Compound & Space group & Method & Eg (r2SCAN+SOC) [eV] & experiment \\
\hline
As2O3 & P4_2/n & r2SCAN + spin-orbit coupling & 3.87 & As2O3 (phase not stated): band gap 4.0 eV \\
NaLa2InSe4 & P2/m & r2SCAN + spin-orbit coupling & 0.94 & - \\
Li2PbCeCl8 & P-1 & r2SCAN + spin-orbit coupling & 0.94 & - \\
LiTl2PaSe4 & P2/m & r2SCAN + spin-orbit coupling & 0.66 & - \\
fluorcaphite (SrCa4(PO4)3F) & - & r2SCAN + spin-orbit coupling & 6.40 & - \\
LaP2 & P2_1/c & r2SCAN + spin-orbit coupling & 0.13 & - \\
TiNb2O7 & Cm & r2SCAN + spin-orbit coupling & 2.52 & - \\
CaMgB14 & Imma & r2SCAN + spin-orbit coupling & 1.29 & - \\
C11H11F3O4 & C2 & r2SCAN + spin-orbit coupling & 4.10 & - \\
CuTaPS5 & P-1 & r2SCAN + spin-orbit coupling & 0.45 & - \\
BaSiTeO6 & P312 & r2SCAN + spin-orbit coupling & 4.18 & - \\
K2TlBiF6 & R3 & r2SCAN + spin-orbit coupling & 3.97 & - \\
Cu2SiTe3 & Cc & r2SCAN + spin-orbit coupling & 0.26 & - \\
LiAc2HS3 & Immm & r2SCAN + spin-orbit coupling & 1.58 & - \\
MoO3 & Cmcm & r2SCAN + spin-orbit coupling & 0.34 & MoO3 (orthorhombic alpha-MoO3, Pnma): band gap 3.2 eV \\
CsNaSnO3 & Cmcm & r2SCAN + spin-orbit coupling & 2.49 & - \\
C6H18AsCl2NSi2 & P-1 & r2SCAN + spin-orbit coupling & 3.94 & - \\
TlScTe2 & P6_3/mmc & r2SCAN + spin-orbit coupling & 0.10 & - \\
BaSe3 & P2_12_12 & r2SCAN + spin-orbit coupling & 0.67 & BaSe3 (P-421m): band gap 1.6 eV (powder, optical absorption edge) \\
NaBr11 & P-1 & r2SCAN + spin-orbit coupling & 1.81 & - \\
LiTl3Zr3S8 & R-3m & r2SCAN + spin-orbit coupling & 0.98 & - \\
HgZnBr4 & I41/a & r2SCAN + spin-orbit coupling & 2.16 & - \\
ScAsO4·H2O & P-1 & r2SCAN + spin-orbit coupling & 5.08 & - \\
C26H36N2O2 & P-1 & r2SCAN + spin-orbit coupling & 3.85 & - \\
Fr3NbF8 & I-42m & r2SCAN + spin-orbit coupling & 4.57 & - \\
Fr3O4At & Imm2 & r2SCAN + spin-orbit coupling & 2.11 & - \\
Cs3Pb2Br7 & I4/mmm & r2SCAN + spin-orbit coupling & 1.36 & - \\
SrCa2Ti2O7 & P4_2/mnm & r2SCAN + spin-orbit coupling & 2.47 & - \\
Cs2LiF3 & C2/m & r2SCAN + spin-orbit coupling & 6.87 & - \\
ordered Ga0.25Al0.75N & P-43m & r2SCAN + spin-orbit coupling & 3.99 & Ga0.25Al0.75N (alloy, wurtzite, P63mc): band gap 5.25 eV (film, 300 K, deep-UV photoluminescence) \\
Ba6Sn7S20 & C2/c & r2SCAN + spin-orbit coupling & 1.96 & - \\
C10H19NO6 & P1 & r2SCAN + spin-orbit coupling & 5.64 & - \\